Computed values

GeP (space group P-3m1); rev-vdW-DF2; lattice constant a 3.712 Å; lattice constant c 6.834 Å; density 4.219 g/cm³; mean distance to the nearest neighbour 2.381 Å; mean spacing of the layers 6.834 Å [experiment: GeP (tetragonal high-pressure phase (distorted NaCl), quenched, I4mm): density 4.9 g/cm³ (X-ray density)]
Pt2Ni2Cu5Al (space group C2), Mn substituting for Cu (next to 2 Al, 6 Cu, 2 Ni and 2 Pt), 1 in 15; DFT (r2SCAN); lattice constant a 4.456 Å; lattice constant b 13.16 Å; lattice constant c 4.475 Å; mean distance from the doped site to its 12 nearest neighbours 2.619 Å; change in volume per atom 0.926 %
Al4Ni3Co2Ti (space group P4mm), substitutional zinc on the aluminum site (site 2 of 4), 5% Zn-doped; DFT (r2SCAN); lattice constant a 2.835 Å; lattice constant c 14.79 Å; mean distance from the doped site to its 8 nearest neighbours 2.467 Å; change in volume per atom 0.329 %
TiZr4HfN6 (space group P3m1), substitutional oxygen on the nitrogen site (site 1 of 6), on 1 of 18 sublattice sites; DFT (r2SCAN); lattice constant a 3.205 Å; lattice constant c 15.67 Å; mean distance from the doped site to its 6 nearest neighbours 2.356 Å; change in volume per atom 0.392 %
Cu4NiRh (space group P4/mmm); DFT-PBEsol; lattice constant a 2.566 Å; lattice constant c 10.58 Å; density 9.912 g/cm³; mean distance to the nearest neighbour 2.496 Å; shortest distance between two atoms 2.462 Å
TiNbGaC (space group P63mc), Al substituting for Ga, 25% Al; DFT (r2SCAN); lattice constant a 3.080 Å; lattice constant c 13.64 Å; mean distance from the doped site to its 12 nearest neighbours 2.977 Å; change in volume per atom 0.377 %
PrMnGe (space group P4/nmm); DFT-PBEsol; lattice constant a 3.982 Å; lattice constant c 7.134 Å; density 7.883 g/cm³; mean distance to the nearest neighbour 2.628 Å; shortest distance between two atoms 2.457 Å [experiment: a = 4.182 Å]
SrTeO4 (space group I41/a); DFT (r2SCAN); lattice constant a 5.472 Å; lattice constant c 11.93 Å
PtHoSi (space group Pnma); DFT-PBEsol; lattice constant a 6.931 Å; lattice constant b 4.270 Å; lattice constant c 7.319 Å; density 11.90 g/cm³; mean distance to the nearest neighbour 2.638 Å; shortest distance between two atoms 2.489 Å
monoclinic AlNbO4 (space group C2/m), Hf substituting for Al, 12.5% Hf; DFT (r2SCAN); lattice constant a 12.23 Å; lattice constant b 3.787 Å; lattice constant c 6.561 Å; mean distance from the doped site to its 6 nearest neighbours 2.057 Å; change in volume per atom 2.485 %
Pb4Sn4Se3Te5 (space group Cm), Ge substituting for Pb (site 1 of 3), 1 in 8; DFT (r2SCAN); lattice constant a 15.74 Å; lattice constant b 8.861 Å; lattice constant c 7.698 Å; mean distance from the doped site to its 6 nearest neighbours 3.140 Å; change in volume per atom -0.206 %
PtS (space group P4_2/m), substitutional zirconium on the platinum site (site 1 of 3), on 1 of 16 sublattice sites; DFT (r2SCAN); lattice constant a 6.491 Å; lattice constant c 6.631 Å; mean distance from the doped site to its 4 nearest neighbours 2.565 Å; change in volume per atom 1.494 %
CdI2-type SiS2; r2SCAN+rVV10; lattice constant a 3.280 Å; lattice constant c 5.877 Å
MoTaCN (space group P-3m1), substitutional phosphorus on the carbon site, on 1 of 8 sublattice sites; DFT (r2SCAN); lattice constant a 2.964 Å; lattice constant c 11.61 Å; mean distance from the doped site to its 6 nearest neighbours 2.377 Å; change in volume per atom 2.703 %
Lu2Ba2O5 (space group P4/mmm), substitutional sulfur on the oxygen site (6-fold site), on 1 of 20 sublattice sites; DFT (r2SCAN); lattice constant a 4.310 Å; lattice constant c 8.599 Å; mean distance from the doped site to its 2 nearest neighbours 2.427 Å; change in volume per atom 3.387 %
CuGeP2 (space group I-42d); DFT (r2SCAN); lattice constant a 5.321 Å; lattice constant c 10.50 Å; density 4.427 g/cm³; mean distance to the nearest neighbour 2.272 Å; shortest distance between two atoms 2.248 Å
Mg2GeO4 (space group Imma), substitutional titanium on the germanium site, on 1 of 4 sublattice sites; DFT (r2SCAN); lattice constant a 5.900 Å; lattice constant b 5.907 Å; lattice constant c 8.371 Å; mean distance from the doped site to its 6 nearest neighbours 1.977 Å; change in volume per atom 0.956 %
VHf2Ba3O9 (space group P-3m1); DFT (r2SCAN); lattice constant a 5.785 Å; lattice constant c 7.107 Å
W2VSi6 (space group I4/mmm), substitutional manganese on the vanadium site, on 1 of 4 sublattice sites; DFT (r2SCAN); lattice constant a 3.177 Å; lattice constant c 23.24 Å; mean distance from the doped site to its 10 nearest neighbours 2.542 Å; change in volume per atom -0.811 %
Ni3Pb2S2 (space group R-3m); DFT (r2SCAN); lattice constant a 5.635 Å; lattice constant c 13.59 Å [experiment: a = 5.565, c = 13.631 Å (shandite)]
In2ZnSe4 (space group P-42m); DFT-PBEsol; lattice constant a 5.744 Å; lattice constant c 5.634 Å; density 5.457 g/cm³; mean distance to the nearest neighbour 2.504 Å; mean distance from Se to its 3 nearest neighbours 2.557 Å [experiment: In2ZnSe4 (defect chalcopyrite, I-4): density 5.44 g/cm³]
SnGe2SiSe8 (space group P2), substitutional indium on the germanium site (site 2 of 2), on 1 of 8 sublattice sites; DFT (r2SCAN); lattice constant a 5.924 Å; lattice constant b 9.828 Å; lattice constant c 5.951 Å; mean distance from the doped site to its 4 nearest neighbours 2.587 Å; change in volume per atom -0.007 %
CaSr2O3 (space group P-3m1), substitutional rubidium on the strontium site, on 1 of 8 sublattice sites; DFT (r2SCAN); lattice constant a 3.577 Å; lattice constant c 8.822 Å; mean distance from the doped site to its 6 nearest neighbours 2.715 Å; change in volume per atom 1.764 %
Ga3InS4 (space group R3m); r2SCAN+D3(BJ); lattice constant a 3.654 Å; lattice constant c 47.21 Å